When Ga-site Fe (site 3 of 3) in InGa3Al4Se8 (space group P3m1) (1 of 9 replaced) is calculated with r²SCAN+rVV10, the calculated maximum bandgap in the neighbourhood of the Fermi energy is 0.591 eV and the calculated energy of the lowest unoccupied state relative to the highest occupied state is 0.000 eV.
We ran hybrid DFT (HSE06) on GaAl3As4 (space group Pmm2) and found that its calculated maximum bandgap in the neighbourhood of the Fermi energy is 2.086 eV and its calculated energy of the lowest unoccupied state relative to the highest occupied state is 2.086 eV. Experiment gives Ga0.25Al0.75As (alloy, F-43m) a band gap of 2.0 eV (300 K, indirect, Schottky barrier photoresponse).
When SrBiO2Cl (space group P2_1/m) is calculated with DFT (r2SCAN), the calculated maximum bandgap in the neighbourhood of the Fermi energy is 4.039 eV and the calculated energy of the lowest unoccupied state relative to the highest occupied state is 4.039 eV. In the lab, SrBiO2Cl (Cmcm) shows a band gap of 3.5 eV (powder).
We ran DFT (LDA) on Mg substituting for Si (site 3 of 7) in 21R-SiC (space group R3m) (14.3% Mg) (remark: doubtful) and found that its calculated maximum bandgap in the neighbourhood of the Fermi energy is 0.436 eV. As measured, undoped SiC (21R, R3m) has a band gap of 2.86 eV (exciton energy gap, at 4.2 or 6 K).
We ran hybrid DFT (HSE06) on Sb-site Bi in RbKNaSb (space group F-43m) (1 of 8 replaced) and found that its calculated maximum bandgap in the neighbourhood of the Fermi energy is 1.250 eV and its calculated energy of the lowest unoccupied state relative to the highest occupied state is 1.250 eV.
When monoclinic wolframite ScNbO4 is calculated with TM, the calculated maximum bandgap in the neighbourhood of the Fermi energy is 3.657 eV and the calculated energy of the lowest unoccupied state relative to the highest occupied state is 3.657 eV. When ScNbO4 (P2/c) is measured, the band gap is 4.8 eV (monoclinic wolframite-type, powder, UV-vis diffuse reflectance).
When Ca2PbI6 (space group P-31m) is calculated with HSE06+SOC, the calculated maximum bandgap in the neighbourhood of the Fermi energy is 3.572 eV and the calculated energy of the lowest unoccupied state relative to the highest occupied state is 3.572 eV.
When skippenite (Bi2Se2Te) is calculated with hybrid DFT (HSE06), the calculated maximum bandgap in the neighbourhood of the Fermi energy is 1.303 eV and the calculated energy of the lowest unoccupied state relative to the highest occupied state is 1.303 eV. When Bi2Se2Te (alloy, R-3m) is measured, the band gap is 0.25 eV (ARPES at 10-80 K).
When the neutral P vacancy in argyrodite Li6PO5Br (periodic cell with 52 atoms) is calculated with hybrid DFT (HSE06), the calculated maximum bandgap in the neighbourhood of the Fermi energy is 3.458 eV, the calculated energy of the lowest unoccupied state relative to the highest occupied state is 1.200 eV, the net spin magnetization integrated over the cell is 5 Bohr magnetons and the largest atomic spin magnetic moment is 1.050 Bohr magnetons.
We ran DFT (LDA) on KNaPdSe2 (space group Cmc2_1) and found that its calculated maximum bandgap in the neighbourhood of the Fermi energy is 0.759 eV and its calculated energy of the lowest unoccupied state relative to the highest occupied state is 0.759 eV.
When BaO6Br2 (space group C2/c) is calculated with DFT (r2SCAN), the calculated maximum bandgap in the neighbourhood of the Fermi energy is 4.881 eV and the calculated energy of the lowest unoccupied state relative to the highest occupied state is 4.881 eV.
When Ge7Si7C2 (space group P1) is calculated with B3LYP (remark: doubtful), the calculated maximum bandgap in the neighbourhood of the Fermi energy is 0.409 eV and the calculated energy of the lowest unoccupied state relative to the highest occupied state is 0.409 eV.